Calculated properties

Be6S5O (P31m, No. 157), +0.8% biaxial strain in the (0001) plane by PBEsol+D3(BJ) => V/N 12.6 Å³/atom
silver iron tin sulfide (Ag2FeSnS4) (Fmm2, No. 42) by HSEsol => V/N 22.4 Å³/atom [observed: Ag2FeSnS4 (I-42m): volume = 22.57 Å³/atom (diffraction)]
alpha-TiAu by BLYP => V/N 18.0 Å³/atom [observed: TiAu (Pm-3m): volume = 17.23 Å³/atom (diffraction)]
tin sulfide (SnS2) (P21/c, No. 14) by r2SCAN+rVV10 => V/N 27.3 Å³/atom